Simulation summary

| Crystal | Symmetry | Case | Functional | Remark | top zone-centre optical mode [cm-1] | expt. |
|---|---|---|---|---|---|---|
| Ti2NbV2Fe intermetallic | C2/m, monoclinic | -4.5% biaxial strain in the (100) plane | HSE06 | without LO-TO splitting | 422 | - |
| ZrS2 | P63mc | +3% uniaxial strain along [11-20] | LDA | without LO-TO splitting | 337 | unstrained ZrS2 (1T trigonal (phase I), P-3m1): highest zone-centre phonon = 332.7 cm⁻¹ (powder, Raman scattering) |